Computed values

4H-SiC, at 2 GPa | PBEsol | static dielectric constant: 10.6; vs observed: SiC (4H, P63mc) at ambient pressure: static permittivity = 10.2
CO2 (space group C2) | PBEsol | static dielectric constant: 5.6; vs observed: CO2 (Pa-3): static permittivity = 2.12 (polycrystal, 96% dense, time-domain reflectometry)
ordered In₀.₅Al₀.₅N (space group P3m1, No. 156), +2% biaxial strain in the (11-20) plane, other dimensions held | PBEsol (remark: doubtful) | static dielectric constant: 11.8
TiPtSi (space group F-43m), -2.4% biaxial strain in the (001) plane, other dimensions held | PBE | static dielectric constant: 22.3
Mg₄H₇F (space group Amm2, No. 38), -1% uniaxial strain along [010] | PBEsol | static dielectric constant: 9.6
barium tin titanium oxide (BaSnTi₂O₆) (space group Amm2, No. 38) | PBEsol (remark: doubtful) | static dielectric constant: 42.2
YBi₂O₄Cl (space group P4/mmm, No. 123) | PBEsol | static dielectric constant: 24.5
wurtzite ZnS | PBEsol | static dielectric constant: 8.9; vs observed: ZnS (phase not stated): static permittivity = 8.37 (single crystal, eps11 component)
wurtzite CdS (space group P6₃mc, No. 186), -0.75% biaxial strain in the (0001) plane | PBE (remark: doubtful) | static dielectric constant: 10.0; vs observed: unstrained CdS (hexagonal, P63mc): static permittivity = 9.1 (298 K)
copper gallium aluminum oxide (Cu₂GaAlO₄) (space group P3̄m1, No. 164) | PBEsol | static dielectric constant: 10.0
CuAu-ordered Ga₀.₅Al₀.₅N (space group P4̄m2, No. 115), +3% uniaxial strain along [001] | PBE | static dielectric constant: 9.8
antifluorite Rb₂S (space group Fm3̄m, No. 225) | PBE | static dielectric constant: 6.5
indium aluminum phosphide (In₅AlP₆) (space group P4̄m2, No. 115) | PBEsol (remark: doubtful) | static dielectric constant: 13.8
CaCdC₂O₆ (space group R3̄, No. 148) | PBEsol | static dielectric constant: 9.4
scheelite-type NaO₄I (space group I4₁/a, No. 88), -3% biaxial strain in the (001) plane | PBE | static dielectric constant: 8.4; vs observed: unstrained NaO4I (scheelite structure, I41/a): static permittivity = 6.3 (polycrystal, 298 K)
ordered Ga₀.₂₅Al₀.₇₅N (space group P4̄m2, No. 115) | PBEsol | static dielectric constant: 8.9
CdMgTe2 (space group P3m1), +0.8% biaxial strain in the (0001) plane | PBEsol (remark: doubtful) | static dielectric constant: 9.6
ordered Sn₀.₅Si₀.₅O₂ (space group Cmmm, No. 65), +6.75% shear strain between [001] and [010] | PBEsol | static dielectric constant: 13.4
InGaB2N4 (space group P-42m) | PBE | static dielectric constant: 14.7
GeO2 (space group I41/amd), on the lattice of TiO2 | PBEsol | static dielectric constant: 14.0; vs observed: unstrained GeO2 (P42/mnm): static permittivity = 14.5 (single crystal, in the basal plane, infrared reflectance)
cadmium tin fluoride (CdSnF₆) (space group R3̄, No. 148), +4.5% biaxial strain in the (0001) plane | PBE | static dielectric constant: 5.6
CsAu intermetallic (space group Pm3̄m, No. 221), -1.5% uniaxial strain along [111] | LDA (remark: doubtful) | static dielectric constant: 10.0
fluorite CdF2 (space group Fm-3m), -1% biaxial strain in the (111) plane | PBE | static dielectric constant: 8.9; vs observed: unstrained CdF2 (cubic fluorite, Fm-3m): static permittivity = 8 (radio-frequency impedance)
cesium magnesium fluoride (CsMgF₃) (space group Pm3̄m, No. 221), +2.4% biaxial strain in the (001) plane | PBEsol | static dielectric constant: 8.8
beta-Ge3N4 (space group P63/m) | PBEsol | static dielectric constant: 10.1; vs observed: Ge3N4 (amorphous): static permittivity = 8 (film, vapor deposited, average over growth temperatures)
ordered ZnS₀.₅Se₀.₅ (space group P3m1, No. 156), -2.25% uniaxial strain along [0001] | PBEsol | static dielectric constant: 9.4
wurtzite AlN (space group P6₃mc, No. 186) | PBEsol | static dielectric constant: 8.7; vs observed: static permittivity = 8.5 (hexagonal)
ordered Mg₀.₈₇₅Zn₀.₁₂₅O (space group P2/m, No. 10), -3% biaxial strain in the (010) plane | PBE | static dielectric constant: 10.8
sodium magnesium arsenide (NaMgAs) (space group P4/nmm, No. 129), +1.5% uniaxial strain along [001] | PBE (remark: doubtful) | static dielectric constant: 18.7
SbOF (space group Pna2₁, No. 33) | PBE+D3(BJ) | static dielectric constant: 10.4
carobbiite (KF) | PBE | static dielectric constant: 6.4; vs observed: static permittivity = 5.5 (NaCl type, infrared reflectivity oscillator fit)
Al₄AsPSb₂ (space group Pm, No. 6), at 3 GPa | PBE (remark: doubtful) | static dielectric constant: 12.2